Computed values

[HISS] La₄Se₃O₄ (space group No. 38), -2.4% biaxial strain in the (010) plane: calculated lowest direct bandgap = 2.116 eV [lab value: unstrained La4Se3O4 (Amm2): optical gap 1.9 eV (roughly, at an unstated temperature, by diffuse reflectance)]
[LMBJ] Al₃Ir₃TiHf₂Mg₃ (space group No. 44), +0.75% biaxial strain in the (001) plane: calculated lowest direct bandgap = 1.345 eV
[evGW@r2SCAN] vacancy-ordered double perovskite Cs₂GeCl₆ (space group No. 225): calculated lowest direct bandgap = 6.175 eV
[GGA-PBEsol] Mg2CdZnO4 (space group P-42m): calculated lowest direct bandgap = 1.366 eV
[r2SCAN0] ordered ZnSiP₁.₅Sb₀.₅ (space group No. 5), on the lattice of Cd2Si2P3Sb: calculated lowest direct bandgap = 2.202 eV
[DD-RSH-CAM] Cs₂SrPbCl₆ (cesium strontium lead chloride) (space group No. 225): calculated lowest direct bandgap = 6.813 eV
[SCAN+rVV10] Be3CdTe4 (space group P-43m), on the lattice of Be3ZnTe4: calculated lowest direct bandgap = 2.002 eV
[DSH] ordered MgSe₀.₂₅Te₀.₇₅ (space group No. 160), -1.6% biaxial strain in the (0001) plane: calculated lowest direct bandgap = 3.518 eV